Calculated properties

Task: estimate the r²SCAN+D3(BJ) result for As$_4$Se$_3$ (R$\bar{3}$m, rhombohedral) (remark: without LO-TO splitting).
Answer: highest phonon wavenumber at q = 0 (without LO–TO splitting) 287 1/cm

Q: What does r²SCAN+rVV10 give for MoN2F4 (P-1) (+1.6% uniaxial strain along [100]) (remark: without LO-TO splitting)?
A: The highest phonon wavenumber at q = 0 (without LO–TO splitting) is 2417 1/cm.

Q: What does MACE-MPA-0 (machine-learned potential) give for C$_2$InV$_4$Zn (P$\bar{6}$m2, hexagonal) (remark: without LO-TO splitting)?
A: The highest phonon wavenumber at q = 0 (without LO–TO splitting) is 569 1/cm.

Q: What does PET-OMat-S (machine-learned potential) give for MgTaCo2 (P4/mmm) (+1.6% biaxial strain in the (001) plane, other dimensions held) (remark: without LO-TO splitting)?
A: The highest phonon wavenumber at q = 0 (without LO–TO splitting) is 278 1/cm.

Q: What does PET-OMat-S (machine-learned potential) give for AuLiNb (Cmme, orthorhombic) (3 GPa) (remark: without LO-TO splitting)?
A: The highest phonon wavenumber at q = 0 (without LO–TO splitting) is 454 1/cm.

Task: estimate the r2SCAN result for RbAuO2 (Cmcm) (remark: without LO-TO splitting).
Answer: highest phonon wavenumber at q = 0 (without LO–TO splitting) 604 1/cm

Task: estimate the PBEsol result for WP2 (Cmc21) (+2% biaxial strain in the (100) plane, other dimensions held) (remark: without LO-TO splitting).
Answer: highest phonon wavenumber at q = 0 (without LO–TO splitting) 503 1/cm
In experiments on unstrained WP2 (Cmc21), the highest zone-centre phonon is 550 cm⁻¹ (single crystal, Raman scattering).

Q: What does SevenNet-l3i5+D3(BJ) (machine-learned potential) give for Lu2CCl2 (R-3m) (at 1.5 GPa) (remark: without LO-TO splitting)?
A: The highest phonon wavenumber at q = 0 (without LO–TO splitting) is 455 1/cm.

Task: estimate the MACE-MPA-0 (machine-learned potential) result for MoV$_4$ (I4/m, tetragonal) (remark: without LO-TO splitting).
Answer: highest phonon wavenumber at q = 0 (without LO–TO splitting) 266 1/cm

Q: What does PBEsol give for Ba3MoO6 (R-3) (remark: without LO-TO splitting)?
A: The highest phonon wavenumber at q = 0 (without LO–TO splitting) is 721 1/cm.

Task: estimate the HSE12s result for Co$_2$NbRu (P4/mmm, tetragonal) (fixed VRuCo$_2$ cell) (remark: doubtful; without LO-TO splitting).
Answer: highest phonon wavenumber at q = 0 (without LO–TO splitting) 414 1/cm

Task: estimate the HSE06 result for AgCuGa$_2$O$_4$ (P$\bar{6}$m2, hexagonal) (-3.6% (0001) biaxial strain) (remark: without LO-TO splitting).
Answer: highest phonon wavenumber at q = 0 (without LO–TO splitting) 764 1/cm

Task: estimate the r2SCAN result for AlGaInN$_3$ (P3m1, trigonal) (-1% (11$\bar{2}$0) biaxial strain) (remark: without LO-TO splitting).
Answer: highest phonon wavenumber at q = 0 (without LO–TO splitting) 780 1/cm

Task: estimate the PET-OMat-S (machine-learned potential) result for Pt2CuAs (Fm-3m) (remark: without LO-TO splitting).
Answer: highest phonon wavenumber at q = 0 (without LO–TO splitting) 168 1/cm

Task: estimate the SevenNet-l3i5 (machine-learned potential) result for Ca2OTe (I-42d) (on the lattice of Cd2OTe) (remark: without LO-TO splitting).
Answer: highest phonon wavenumber at q = 0 (without LO–TO splitting) 450 1/cm

Task: estimate the SevenNet-0 (machine-learned potential) result for Ga$_2$Hf$_3$N$_2$Nb (P3m1, trigonal) (remark: without LO-TO splitting).
Answer: highest phonon wavenumber at q = 0 (without LO–TO splitting) 483 1/cm

Task: estimate the PET-MAD-S 1.6 (machine-learned potential) result for chalcopyrite P$_2$SiZn (I$\bar{4}$2d, tetragonal) (remark: without LO-TO splitting).
Answer: highest phonon wavenumber at q = 0 (without LO–TO splitting) 467 1/cm
Experimentally, it has a highest zone-centre phonon of 494 cm⁻¹ (optical phonon spectroscopy).

Task: estimate the r2SCAN result for Sb2GaP3 (R3) (remark: without LO-TO splitting).
Answer: highest phonon wavenumber at q = 0 (without LO–TO splitting) 306 1/cm

Task: estimate the Stillinger-Weber (force field) result for Cd$_3$HgS$_3$Te (R3m, rhombohedral) (remark: without LO-TO splitting).
Answer: highest phonon wavenumber at q = 0 (without LO–TO splitting) 370 1/cm

Task: estimate the vdW-DF-cx result for AlZn$_3$ (Pm$\bar{3}$m, cubic) (fixed AlPd$_3$ cell) (remark: without LO-TO splitting).
Answer: highest phonon wavenumber at q = 0 (without LO–TO splitting) 258 1/cm

Q: What does PBEsol give for Cu$_2$LaLuO$_2$Se$_2$ (P4mm, tetragonal) (+2% (100) biaxial strain) (remark: without LO-TO splitting)?
A: The highest phonon wavenumber at q = 0 (without LO–TO splitting) is 487 1/cm.

Q: What does r²SCAN+D3(BJ) give for H$_2$NNa (P$\bar{4}$2$_1$m, tetragonal) (remark: without LO-TO splitting)?
A: The highest phonon wavenumber at q = 0 (without LO–TO splitting) is 3391 1/cm.
In experiments on H2NNa (Fddd), the highest zone-centre phonon is 3261 cm⁻¹ (powder, 295 K, Raman spectroscopy).

Task: estimate the PBEsol result for RbLiTa2O6 (Pmm2) (remark: without LO-TO splitting).
Answer: highest phonon wavenumber at q = 0 (without LO–TO splitting) 842 1/cm

Task: estimate the r2SCAN result for Mg2SnSiN4 (I-42m) (-4.5% uniaxial strain along [100]) (remark: without LO-TO splitting).
Answer: highest phonon wavenumber at q = 0 (without LO–TO splitting) 792 1/cm

Q: What does MACE-MPA-0 (machine-learned potential) give for GeSi$_2$VW$_2$ (Cmmm, orthorhombic) (remark: without LO-TO splitting)?
A: The highest phonon wavenumber at q = 0 (without LO–TO splitting) is 344 1/cm.

Task: estimate the r2SCAN result for CdHgSeTe (R3m) (+3% biaxial strain in the (0001) plane) (remark: without LO-TO splitting).
Answer: highest phonon wavenumber at q = 0 (without LO–TO splitting) 163 1/cm

Q: What does PET-OMat-S (machine-learned potential) give for RhV$_2$W (P4/mmm, tetragonal) (remark: without LO-TO splitting)?
A: The highest phonon wavenumber at q = 0 (without LO–TO splitting) is 299 1/cm.

Q: What does MACE-MPA-0 (machine-learned potential) give for AlBa$_4$InLa$_2$O$_2$ (I4/mmm, tetragonal) (remark: without LO-TO splitting)?
A: The highest phonon wavenumber at q = 0 (without LO–TO splitting) is 232 1/cm.

Q: What does r2SCAN give for Y2ZnNi3 (R-3m) (remark: without LO-TO splitting)?
A: The highest phonon wavenumber at q = 0 (without LO–TO splitting) is 248 1/cm.

Q: What does PBEsol give for TaCu5Al4 (P4/mmm) (on the lattice of TaRu5Al4) (remark: without LO-TO splitting)?
A: The highest phonon wavenumber at q = 0 (without LO–TO splitting) is 323 1/cm.

Q: What does PET-OMat-S (machine-learned potential) give for Ag$_2$PbTe$_4$Zn (I$\bar{4}$2m, tetragonal) (3 GPa) (remark: without LO-TO splitting)?
A: The highest phonon wavenumber at q = 0 (without LO–TO splitting) is 194 1/cm.

Q: What does MACE-MPA-0 (machine-learned potential) give for Sc2PdCu (P4/mmm) (remark: without LO-TO splitting)?
A: The highest phonon wavenumber at q = 0 (without LO–TO splitting) is 192 1/cm.